Simulation summary

[SevenNet-0 (machine-learned potential)] TiNbO4 in I-4m2, tetragonal, (100) facet, film 5.9 angstroms in thickness: surface energy = 0.65 J/m²
[PBEsol] 3R-CaSi2 in R-3m, rhombohedral, (0001) biaxial strain, ε∥ = -1.2%: lattice parameter a = 3.764 Å, length of lattice vector c = 15.74 Å [measured: unstrained CaSi2 (3-layer polytype, R-3m): a = 3.825, c = 15.882 Å (powder X-ray diffraction)]
[PBE] L12 Pd3La, (111) facet, film 9.6 angstroms in thickness (remark: doubtful: it includes the strain energy of another functional's geometry): surface energy = 1.01 J/m²
[PBEsol] HfTeS, sheet: calculated energy band gap = 0.00 eV